Zr2Ge2PS (space group P4mm), (001) surface, slab: large by learned potential, on a structure that it relaxed and DFT didn't -> ΔE_H* (MLFF energy and relaxation, not DFT-relaxed) -0.68 eV, ΔE_S* (MLFF energy and relaxation, not DFT-relaxed) -0.80 eV, E_ads(H) − E_ads(S) from an MLIP (MLIP-relaxed structure, no DFT relaxation) 0.12 eV
SiNH (space group #160) by r2SCAN+rVV10 -> G 39 GPa, modulus of elasticity 97 GPa
NaSiBO4 (space group #29) by HSE06 -> calculated energy gap 7.53 eV
γ-MoNa2O4 by r2SCAN -> net magnetic moment μ 0.00 μ_B/atom
Ga3Ni2 (space group #156) by r2SCAN -> atomic volume 13.5 Å³ per atom; vs experiment: Ga3Ni2 (P-3m1): volume = 13.89 Å³/atom (diffraction)
V2TiO4 (space group #227) by HSE06 -> largest atom-resolved magnetic moment 2.15 μB, saturation magnetization 0.00 T, energy advantage of parallel spin alignment over the best alternative arrangement -156 meV per magnetic atom
SnHf (space group #198) by r2SCAN -> net magnetic moment μ 0.00 μ_B/atom
CuIn2AsF14 (space group #2) by HSE06+D3 -> ΔH_f -2.18 eV per atom